Simulation summary

[MS0] IrRuGe₄ (space group P4/mmm): formation enthalpy = -0.19 eV/atom
[PET-OMat-S (machine-learned potential)] HfV₄W (space group F-43m): isotropic aggregate V_P = 4.579 km s⁻¹, isotropic aggregate V_S = 1.768 km s⁻¹, Debye temperature (elastic) = 241.0 K
[optB88-vdW] BN (boron nitride) (space group F-43m), -2.4% uniaxial strain along [001]: average volume per atom = 5.9 Å^3/atom [measured: unstrained BN (F-43m): volume = 5.91 Å³/atom (diffraction)]
[MACE-MPA-0 (machine-learned potential)] In₂Ga₃N₂As₃ (space group Imm2) (remark: doubtful: it relaxed to a cell whose proportions differ from the given one's by over 8%): formation enthalpy = -0.09 eV/atom
[MACE-MPA-0 (machine-learned potential)] Ti₂W₂C₃ (space group C2/m): average volume per atom = 11.4 Å^3/atom
[DFT (PBEsol)] Sn₂Ge₃C (space group P3m1): DOS near E_F (about ±0.2 eV) = 0.148 states/eV per atom, G_H = 37.29 GPa, Young's modulus E in the Hill approximation = 94.84 GPa, c11 = 118.2 GPa, c12 = 46.46 GPa, c13 = 35.84 GPa
[revPBE0] ordered HgSe₀.₇₅Te₀.₂₅ (space group P3m1) (remark: doubtful: the run may have ended in a false, metastable or unconverged electronic or spin state): computed lowest direct band-gap energy E_dir = 0.577 eV
[PET-MAD-S 1.6 (machine-learned potential)] Ti6PtGa (space group Pm-3): average volume per atom = 16.0 Å^3/atom